Simulation summary

With DFT-PBE, we obtain for CsLaZnTe3 (Cmcm, no. 63) a unit cell dimension a of 4.601 Å, a unit cell dimension b of 17.26 Å and a c of 12.25 Å. Experimentally, it has a = 4.536, b = 16.62, c = 12.085 Å (153 K, diffraction, on the paper's own axes).

With DFT-PBEsol, we obtain for the (0 0 1) surface of cubic Mo4GaS8 (14.5 Å film) a density of electronic states g(E) within roughly 0.2 eV on either side of the Fermi level of 0.525 states/eV per atom, an electron spin polarization in an energy window around EF of -4.81 % and a largest atomic spin magnetic moment of 0.062 Bohr magnetons.

With DFT-r2SCAN, we obtain for an ultrathin sheet of SnGeRhVTe6 a magnetization M of 0.20 Bohr magnetons per atom.

Calculations on the (11-20) surface of CSi3 (P3m1, no. 156) (10.1 Å film) with DFT-PBEsol yield a surface energy σ of 0.63 J/m^2.

With PET-OMat-S (machine-learned potential), we obtain for a neutral Vac_Na center in NaFeN (Cmc21, no. 36) (under -1% of biaxial strain in the (10-10) plane (on the ordered crystal's own axes), 24-atom cell, from the pure elements) a formation energy of 0.38 eV.

Calculations on the (11-20) surface of wurtzite MgO (P63mc) (8.3 Å film) with DFT-PBEsol yield an IP of 5.58 eV. In experiments on MgO (Fm-3m), the ionisation energy is 6.7 eV (MIES).

With DFT-r2SCAN, we obtain for the (010) surface of In2GaSb3 (Imm2) (6.8 Å film) a conduction band minimum below the vacuum level of 4.45 eV.

With SevenNet-l3i5+D3(BJ) (machine-learned potential), we obtain for the (11-20) surface of InGaZnO4 (R3m, no. 160) (8.3 Å film) a surface energy σ of 1.26 J/m^2.

Calculations on an As_S center in WSSe (P-3m1, no. 164) (1 in 8) with optB88-vdW (remark: doubtful: it includes the strain energy of another functional's geometry) yield an energy of substitution of 2.11 eV.

With DFT-PBEsol, we obtain for the (11-20) surface of Ga5PAs4 (R3m, no. 160) (4.0 Å film) an IP of 5.29 eV.

Calculations on the (010) surface of AgS (C2/c) (4.2 Å film) with PW91 yield a surface energy σ of 0.72 J/m^2.

With DFT-PBE, we obtain for a Hg_Al center (next to 8 Al and 4 Cu) in Al2Cu (Cmcm, no. 63) (1 in 24) a density of electronic states g(E) within roughly 0.4 eV on either side of the Fermi level of 0.324 states/eV per atom.

Calculations on a sheet of InI (Cmcm) (1 layer) with DFT (LDA) yield a calculated energy gap of 2.16 eV.

With RPBE, we obtain for the (10-10) surface of AlIn2Ga3As6 (P31m) (18.4 Å film) a calculated Eg^dir of 0.968 eV.

With WC, we obtain for the (11-20) surface of Sn2SiGe3 (P3m1) (6.4 Å film, hydrogen-capped) a conduction band minimum below the vacuum level of 3.51 eV.

With DFT-PBEsol, we obtain for the (11-20) surface of wurtzite AlAs (8.0 Å film) an IP of 5.54 eV. As measured, AlAs (F-43m) has an ionisation energy of 6 eV.

With GLLB-SC, we obtain for β-GaS (P63/mmc) a calculated Eg^dir of 2.822 eV. Measurements on it find a smallest direct gap of 3.05 eV (hexagonal).

With DFT-PBEsol, we obtain for the (1 0 0) surface of AgCoAl (I4mm, no. 107) (8.7 Å film) a calculated energy gap of 0.00 eV.

With PET-OMat-S+D3(BJ) (machine-learned potential), we obtain for In2GaAlS6 (R3, no. 146) a Hill shear modulus of 27.46 GPa, a polycrystalline Young's modulus (Hill) of 74.04 GPa, an elastic constant C11 of 139.3 GPa, an elastic constant C12 of 72.20 GPa, an elastic constant C13 of 49.86 GPa and an elastic constant C33 of 117.7 GPa.

Calculations on a neutral B vacancy in RbBe2BO3F2 (R32) (36-atom cell) with PW91 yield a calculated largest Eg near the Fermi energy of 4.646 eV and a calculated HOMO-LUMO energy gap ΔEHL of 0.000 eV. Experimentally, undoped RbBe2BO3F2 (R32) has an optical gap of 8.18 eV (UV absorption edge).

Calculations on a Sb_Sc center (site 1 of 2) in Na2LiSc3S6 (P2/m, no. 10) (1 in 6) with DFT-PBE yield a calculated largest Eg near the Fermi energy of 0.437 eV and a calculated HOMO-LUMO energy gap ΔEHL of 0.437 eV.

With DFT-PBE, we obtain for a neutral Vac_C center (next to 2 Si and 2 Ta) in TiSiTaC3 (Imm2, no. 44) (30-atom cell) a density of electronic states g(E) within roughly 0.4 eV on either side of the Fermi level of 0.373 states/eV per atom.

With DFT-PBE, we obtain for Fe2PtPd (P4/mmm) a magnetization M of 1.64 Bohr magnetons per atom.

With PET-OMAD-S (machine-learned potential), we obtain for the (11-20) surface of GaAl4P5 (R3m) (7.7 Å film) a surface energy σ of 0.99 J/m^2.